With PET-OMAD-S+D3(BJ) (machine-learned potential), we obtain for Li3TaSSe3 (space group R3m) (remark: doubtful: it relaxed to a cell whose proportions differ from the given one's by over 8%) a cell volume per atom of 25.8 Å³ per atom.
With HISS+SOC, we obtain for In4NSbPAs (space group Cm) (+0.75% uniaxial strain along [010]) a cell volume per atom of 24.8 Å³ per atom.
With mBEEF, we obtain for Pb5S2Se3 (space group I4/mmm) (+1.5% biaxial strain in the (001) plane) a cell volume per atom of 29.2 Å³ per atom.
With r²SCAN+D3(BJ), we obtain for BaSrH3Br (space group C2/m) a cell volume per atom of 19.6 Å³ per atom.
Calculations on BaPbNb2N2O4 (space group I4mm) with TM yield a cell volume per atom of 14.2 Å³ per atom.
When unstrained ZnGeP2 (I-42d) is measured, the volume is 20.05 Å³/atom (diffraction). Calculations on chalcopyrite ZnGeP2 (space group I-42d) (+0.5% biaxial strain in the (110) plane) with LDA yield a cell volume per atom of 19.3 Å³ per atom.
Calculations on BaMgNa2V2O8 (space group P-3) with SCAN+rVV10 yield a cell volume per atom of 13.0 Å³ per atom.
Calculations on Al4InP4Sb (space group I-4) with GFN1-xTB (tight binding) yield a cell volume per atom of 22.7 Å³ per atom.
Calculations on NaBa2AgBr6 (space group R3) (at 2 GPa) with PBEsol yield a cell volume per atom of 28.9 Å³ per atom.
With HSEsol, we obtain for ZrNbWPd (space group Immm) (+1% uniaxial strain along [010]) a cell volume per atom of 16.9 Å³ per atom.
Calculations on BeMg3TeS3 (space group R3m) with PET-MAD-S 1.6 (machine-learned potential) yield a cell volume per atom of 22.7 Å³ per atom.
Calculations on MoPt2-type WPt2 (+2% biaxial strain in the (001) plane) with HSE12 yield a cell volume per atom of 15.4 Å³ per atom.
With LDA, we obtain for LaSc4 (space group I4/mmm) (+1.2% uniaxial strain along [001]) a cell volume per atom of 25.1 Å³ per atom.
Calculations on SnC (space group P42/mnm) with PBEsol yield a cell volume per atom of 16.8 Å³ per atom.
With PBEsol, we obtain for Ag5BrI4 (space group I4/mmm) (-1% biaxial strain in the (110) plane) a cell volume per atom of 25.8 Å³ per atom.
Experimentally, unstrained VRh3 (Pm-3m) has a volume of 13.66 Å³/atom (diffraction). Calculations on L12 VRh3 (+1.2% uniaxial strain along [001]) with optB88-vdW yield a cell volume per atom of 13.8 Å³ per atom.
Calculations on Ba2Pd2TeSe (space group C2/m) with PBEsol yield a cell volume per atom of 26.4 Å³ per atom.
Calculations on SnPbGe4S2Te4 (space group Cm) (-1.5% biaxial strain in the (001) plane) with PET-OMAD-S (machine-learned potential) yield a cell volume per atom of 25.5 Å³ per atom.
With SevenNet-l3i5 (machine-learned potential), we obtain for PbBiO2F (space group P21/m) (-1.5% uniaxial strain along [001]) a cell volume per atom of 18.9 Å³ per atom.
Calculations on LuGdO4 (space group Cm) with r2SCAN yield a cell volume per atom of 12.9 Å³ per atom.
With PBEsol, we obtain for Al6As5Sb (space group P3m1) (-3% biaxial strain in the (0001) plane) a cell volume per atom of 22.9 Å³ per atom.
With PET-OMat-S (machine-learned potential), we obtain for KNaGe2H6 (space group Pm) (remark: doubtful: it relaxed to a cell whose proportions differ from the given one's by over 8%) a cell volume per atom of 17.6 Å³ per atom.
With PBEsol, we obtain for MgLaIr2Ge2 (space group P-3m1) a cell volume per atom of 18.4 Å³ per atom.
Calculations on InGaV2O8 (space group C2/m) with N12 yield a cell volume per atom of 12.5 Å³ per atom.
Calculations on Ti3Zn2Ga (space group P4/mmm) with PBEsol yield a cell volume per atom of 14.9 Å³ per atom.
With HISS, we obtain for Hg2Pd3 (space group C2/m) a cell volume per atom of 16.9 Å³ per atom.
Calculations on BaSr2Ca2Te5 (space group C2/m) with PBEsol yield a cell volume per atom of 35.2 Å³ per atom.
Calculations on NiIn (space group P63/mmc) with MACE-MPA-0 (machine-learned potential) yield a cell volume per atom of 18.1 Å³ per atom.
With PBEsol, we obtain for Tl2LiIrCl6 (space group I4/m) a cell volume per atom of 23.0 Å³ per atom.
As measured, LaNiO3 (R-3c) has a volume of 11.25 Å³/atom (diffraction). With HSE06, we obtain for LaNiO3 (space group R-3c) a cell volume per atom of 11.3 Å³ per atom.
With Stillinger-Weber (force field), we obtain for CdHg2Zn3Se6 (space group P3m1) a cell volume per atom of 25.2 Å³ per atom.
Calculations on Ag4SnSb (space group P4/mmm) with rev-vdW-DF2 yield a cell volume per atom of 20.2 Å³ per atom.